PBEsol predicts that NaNiCl3 (space group R-3, #148) has a volume of 20.5 Å^3/atom.
LDA gives Mg5S4Te (space group R3m, #160) a computed E_gap of 1.22 eV.
r²SCAN predicts that zinc silicon nitride (space group R-3m, #166) has an average electron effective mass of 0.42 m₀.
r²SCAN gives SrSnSSe (space group Pmm2, #25) a volume of 28.6 Å^3/atom.
PBEsol predicts that SrPt2Cu3 (space group P6/mmm, #191) has an intrinsic resistivity at 300 K of 11.8 μΩ cm.
HSE06+BSE gives RbKMgH4 (space group I4mm) (at 20 GPa) a refractive index n at 589 nm with electron-hole interaction of 2.062.
PBEsol+D3 predicts that BN (space group F-43m) (+3.6% uniaxial strain along [001]) has a strain energy of 17.55 meV/atom and a uniaxial stress (tension positive) of 26.87 GPa.
MN15 gives InGa3Te3S (space group P3m1, #156) (-1% biaxial strain in the (0001) plane) a computed E_g (direct) of 2.629 eV.
PBEsol gives trigonal silver dicyanamide (+1% uniaxial strain along [1-100]) (remark: doubtful: two programs disagree under PBEsol) a volume of 14.6 Å^3/atom. When unstrained AgC2N3 (Pnma) is measured, the volume is 14.53 Å³/atom (diffraction).
PET-MAD-S 1.6 (machine-learned potential) predicts that ScMoN3 (space group Ama2, #40) has a lowest ω_opt(Γ) (< 0 if imaginary) of 103.1 cm-1, a κ_l,avg (300 K) of 7.543 W/m·K and an average κ_L at 300 K (isotopically pure) of 7.607 W/m·K.
PET-MAD-S 1.6+D3(BJ) (machine-learned potential) predicts that InSiS3 (space group P-31m, #162) (+1% biaxial strain in the (0001) plane) (remark: without LO-TO splitting) has an ω_max(Γ) of 614 cm-1.
r²SCAN gives Ga3BP4 (space group P-4m2, #115) (+2.25% biaxial strain in the (001) plane) a strain energy of 9.915 meV/atom and a mean in-plane stress σ_∥ (positive = tensile) of 3.809 GPa.
PBEsol predicts that YNbAl4 (space group F-43m, #216) has a lowest ω_opt(Γ) (< 0 if imaginary) of 131.4 cm-1.
PBEsol gives Li2ZnCl2Br2 (space group Cmmm, #65) an ε_s of 11.7.
CHGNet 0.3.0 (machine-learned potential) predicts that FeB-type titanium monosilicide (space group Pnma, #62) (+1.12% shear strain between [100] and [010]) has a lowest ω_opt(Γ) (< 0 if imaginary) of 121.2 cm-1.
PET-OMAD-S (machine-learned potential) gives Mg4Pt3AuGa2 (space group C2, #5) a volume of 17.6 Å^3/atom.
PBEsol gives InAl7N5AsP2 (space group Pm, #6) a polycrystalline longitudinal sound velocity of 7.262 km/s, a polycrystalline shear wave velocity of 3.885 km/s and a Θ_D (elastic) of 530.5 K.
PBEsol0+SOC predicts that SrCdO2 (space group P3_121, #152) has a computed E_g (direct) of 3.556 eV.
GAM predicts that δ-gallium selenide (space group P6_3mc, #186) (+2% uniaxial strain along [1-100]) has a computed E_gap of 0.92 eV. Experiment gives GaSe (P63mc) a band gap of 3.5 eV (film, 1 layer, 77 K, scanning tunnelling spectroscopy).
PBEsol predicts that BaNiO2 (space group Cmcm, #63) has a volume of 15.3 Å^3/atom. In experiments on it, the volume is 15.58 Å³/atom (diffraction).
r²SCAN gives zinc telluride (space group P6_422, #181) a computed E_gap of 0.98 eV. When ZnTe (cubic, F-43m) is measured, the band gap is 2.26 eV (300 K).
LDA predicts that LaCu2BiO2Se2 (space group P4mm, #99) has a computed E_g (direct) of 0.360 eV.
r²SCAN+rVV10 gives CaF2-type nickel disilicide (+1% uniaxial strain along [110]) a D(E) averaged from about 0.2 eV below to about 0.2 eV above E_F of 0.273 states/eV per atom, a Fermi-surface average of v_F of 6.567 10⁵ m/s, a polarization-averaged intraband plasma energy of 5.250 eV, an orientationally averaged ρλ figure of merit of 14.27 10⁻¹⁶ Ω m², a strain energy of 0.333 meV/atom and a uniaxial stress (tension positive) of 1.311 GPa. Experiment gives unstrained NiSi2 (Fm-3m) a plasma energy of 4.6 eV (Drude fit to optical constants).
DD-RSH-CAM gives CaMgS2 (space group Cmcm, #63) a computed E_g (direct) of 4.607 eV.
WC gives Ga5NP4 (space group I-4) a computed E_gap of 1.40 eV.
PBEsol gives TiTa3Zr2N6 (space group R32, #155) (remark: without LO-TO splitting) an ω_max(Γ) of 678 cm-1.
HSEsol gives Cd5Zn3Se4Te4 (space group R3m, #160) a computed E_gap of 0.75 eV.
HSE12s predicts that SnGe2 (space group Pnnm, #58) (remark: without LO-TO splitting) has an ω_max(Γ) of 249 cm-1.
PET-OMAD-S (machine-learned potential) gives TaNi2Ga (space group Fm-3m, #225) (remark: without LO-TO splitting) an ω_max(Γ) of 198 cm-1.
vdW-DF2 predicts that V2MoRu (space group Fm-3m, #225) has a D(E) averaged from about 0.2 eV below to about 0.2 eV above E_F of 0.656 states/eV per atom.
HSEsol predicts that Zr3TaNi2 (space group Fmm2, #42) has a volume of 16.9 Å^3/atom.
BLYP predicts that ZnHgTi2O6 (space group R3, #146) has a volume of 12.1 Å^3/atom.